Computed values

When Sb$_{3}$InS$_{3}$Se$_{3}$ (R3m) is calculated with PBE+D3(BJ), the formation energy is -0.36 eV/atom.

When In$_{3}$AlSbN$_{3}$ (Pmm2) is calculated with PBE, the formation energy is 0.09 eV/atom.

We ran PET-OMAD-S+D3(BJ) (machine-learned potential) on ordered GaTe$_{0.25}$Se$_{0.5}$S$_{0.25}$ (P3m1) (P3m1 ordered phase, 12% dissimilar pairs) and found that its formation energy is -0.47 eV/atom.

We ran LDA on CuSbS$_{2}$ (R3m) and found that its formation energy is -0.13 eV/atom. As measured, CuSbS2 (Pnma) has a formation enthalpy of -126.9 kJ/mol (powder, 298 K, EMF with a Cu+ solid electrolyte).

We ran PET-MAD-S 1.6 (machine-learned potential) on AgInSe$_{2}$ (R3m) and found that its formation energy is -0.44 eV/atom. When AgInSe2 (I-42d) is measured, the formation enthalpy is -241.8 kJ/mol, or -0.6265 eV/atom.

We ran r2SCAN+rVV10 on SiC$_{11}$ (P-6m2) (remark: doubtful: it includes the strain energy of another functional's geometry) and found that its formation energy is 0.55 eV/atom.

When ordered Ge$_{0.25}$Si$_{0.75}$O$_{2}$ (C2/m) is calculated with LDA (remark: doubtful: it includes the strain energy of another functional's geometry), the formation energy is -2.88 eV/atom.

When GaTaCGe (R3m) is calculated with SevenNet-l3i5 (machine-learned potential), the formation energy is 0.14 eV/atom.

We ran LDA on GaInAlN$_{3}$ (Imm2) (remark: doubtful: it includes the strain energy of another functional's geometry) and found that its formation energy is -0.55 eV/atom.

When Zr$_{2}$Mo$_{2}$C$_{3}$Si (P6$_{3}$mc) is calculated with r2SCAN, the formation energy is -0.54 eV/atom.

When W$_{2}$MoO$_{9}$ (P4/mmm) is calculated with PBEsol, the formation energy is -2.11 eV/atom.

We ran r2SCAN on HgSbSe$_{2}$ (R-3m) (remark: doubtful: it includes the strain energy of another functional's geometry) and found that its formation energy is -0.14 eV/atom.

When AlB$_{5}$N$_{6}$ (Amm2) is calculated with PBE+D3(BJ), the formation energy is -1.03 eV/atom.

When LiAuWCl6 (R3) is calculated with LDA (remark: doubtful: it includes the strain energy of another functional's geometry), the formation energy is -0.96 eV/atom.

We ran MACE-MPA-0 (machine-learned potential) on GaAlO$_{3}$ (I4/mcm) and found that its formation energy is -2.14 eV/atom.

When PtPdNi$_{2}$Ge$_{4}$ (Pm) is calculated with PET-OMat-S (machine-learned potential), the formation energy is -0.34 eV/atom.

We ran MACE-MPA-0 (machine-learned potential) on Li$_{2}$TaSbO$_{6}$ (R3) and found that its formation energy is -2.34 eV/atom.

When BiVS$_{4}$ (P2/m) is calculated with LDA (remark: doubtful: it includes the strain energy of another functional's geometry), the formation energy is -0.56 eV/atom.

We ran PBE on FeVSi2 (P21) (remark: doubtful: it includes the strain energy of another functional's geometry) and found that its formation energy is -0.40 eV/atom.

When ordered Ti$_{0.5}$Hf$_{0.5}$RuN (P4mm) is calculated with LDA, the formation energy is -0.18 eV/atom.

When alpha-ZnSO$_{4}$ is calculated with PBEsol, the formation energy is -1.52 eV/atom. When it is measured, the formation enthalpy is -983 kJ/mol, or -1.7 eV/atom (298 K).

When AgCl (P6$_{3}$/mmc) is calculated with MACE-MPA-0+D3(BJ) (machine-learned potential), the formation energy is -0.51 eV/atom. When AgCl (Fm-3m) is measured, the formation enthalpy is -126 kJ/mol (298 K).

We ran PBE+U on K$_{4}$CdMn$_{3}$F$_{12}$ (Cmmm) and found that its formation energy is -2.95 eV/atom.

When Lu2ScAlO6 (R-3) (R-3 order with 64% unlike pairs) is calculated with PBEsol, the formation energy is -3.40 eV/atom.